Computed values

## LiRuRhSn (space group F-43m)
r2SCAN+rVV10 results
cell volume per atom: 14 Å³ per atom

## BaAu2Sn2 (space group P4/nmm)
DFT-r2SCAN results
cell volume per atom: 26 Å³ per atom
experiment: volume 25.76 Å³/atom (273 K, diffraction)

## tantalum tungsten molybdenum nitride Ta3W12MoN24 (space group P-31m, no. 162)
DFT-PBEsol results
cell volume per atom: 11 Å³ per atom

## palladium gallium aluminum oxide PdGa5Al3O14 (space group Cm, no. 8)
DFT-r2SCAN results
cell volume per atom: 10 Å³ per atom

## RbCu(OH)4 (space group Amm2, no. 38)
r2SCAN+rVV10 results
cell volume per atom: 11 Å³ per atom

## Cu7MgMo3O16(SO4) (space group Pm, no. 6)
DFT-HSE06 results
cell volume per atom: 13 Å³ per atom

## copper sulfide Cu3S2 (space group R-3m, no. 166)
DFT-r2SCAN results
cell volume per atom: 16 Å³ per atom

## ordered In0.5Al0.5SiSe3 (space group P4/mbm, no. 127)
r2SCAN+rVV10 results
cell volume per atom: 29 Å³ per atom

## lithium silver fluoride LiAgF4 (space group P21/c, no. 14)
r2SCAN+rVV10 results
cell volume per atom: 12 Å³ per atom

## Ba4Hf2Nb4O13 (space group I4/mmm)
DFT-r2SCAN results
cell volume per atom: 15 Å³ per atom

## BaCd3Al2Si2O10F2 (space group C2, no. 5)
DFT-r2SCAN results
cell volume per atom: 13 Å³ per atom

## Li7Au2Ta15O44 (space group P1)
r2SCANh results
cell volume per atom: 12 Å³ per atom

## Sc15Zr21B4C36 (space group P4mm, no. 99)
DFT-r2SCAN results
cell volume per atom: 13 Å³ per atom

## SmTe2I (space group Cmcm, no. 63)
r2SCAN+rVV10 results
cell volume per atom: 36 Å³ per atom

## magnesium hafnium nitride MgHfN2 (space group I41/amd, no. 141)
r2SCAN+rVV10 results
cell volume per atom: 11 Å³ per atom

## NaBaAlWO6 (space group F-43m)
DFT-r2SCAN results
cell volume per atom: 12 Å³ per atom